Simulation summary

We ran WC on the (110) surface of L10 NiFe (P4/mmm) (8.9 Å film) and found that its theoretical band gap is 0.00 eV.
In experiments on bulk O5Ta2 (phase not stated), the band gap is 4.0 eV (approximate). We ran PBE0@PBE on the (010) facet of O₅Ta₂ (Pmmn, No. 59) (13.0 Å film) (remark: doubtful: the cell's symmetry or starting geometry may have kept it from a lower structure) and found that its theoretical band gap is 3.46 eV.
Measurements on bulk HfS2 (1T, CdI2-type, P-3m1) find a band gap of 1.99 eV (300 K, optical absorption). When a 2D sheet of 1T-HfS₂ (2 layers) is calculated with r²SCAN+rVV10, the theoretical band gap is 1.46 eV.
We ran LAK on ordered Sc₀.₈In₀.₂N (R3̄m, No. 166) and found that its theoretical band gap is 1.04 eV.
When the (010) facet of GeNiPdSi (Pmc2₁, No. 26) (11.9 Å film) is calculated with PBE, the theoretical band gap is 0.00 eV.
When AlAs₄GaIn₂ (P4̄2m, No. 111) is calculated with r²SCAN+D3(BJ), the theoretical band gap is 0.77 eV.
In the lab, SSeSn (alloy, P-3m1) shows a band gap of 1.59 eV (nanostructure, diffuse reflectance). When 1T-SSeSn is calculated with r²SCAN+rVV10, the theoretical band gap is 1.02 eV.
We ran PBE on the (100) facet of Al₄Sr (I4/mmm, No. 139) (8.8 Å film) and found that its theoretical band gap is 0.00 eV.
When Al3Cu4 (monoclinic) is measured, the band gap is 0 eV (metallic, no gap). We ran PW91 on Al₃Cu₄ (C2/m, No. 12) and found that its theoretical band gap is 0.00 eV.
We ran HSE06@PBE on a sheet of In3GaTeSe3 (Cm) (1 layer) and found that its theoretical band gap is 2.31 eV.
When the (100) facet of Al₂N₃Y (P2₁/m, No. 11) (16.7 Å film) is calculated with r²SCAN+SOC (remark: doubtful: the gap is so narrow that the bands may be crossed or inverted), the theoretical band gap is 0.04 eV.
We ran PW91 on CaCu5-type Cu₅Sr and found that its theoretical band gap is 0.00 eV.
We ran r²SCAN+D3(BJ) on a 2D sheet of ordered SnSe₀.₅S₁.₅ (P3̄m1, No. 164) (2 layers) and found that its theoretical band gap is 1.56 eV.
We ran PBE on CCaO₂Sc₂ (I4/mmm, No. 139) and found that its theoretical band gap is 0.66 eV.
We ran LDA on As₂Ca₄Se (P6̄m2, No. 187) and found that its theoretical band gap is 1.03 eV.
Experiment gives BN (hexagonal, P63/mmc) a band gap of 5.9 eV (monolayer, 298 K, approximate value). When a 2D sheet of BN (Fmm2, No. 42) (2 layers) is calculated with HSE06@PBE, the theoretical band gap is 5.44 eV.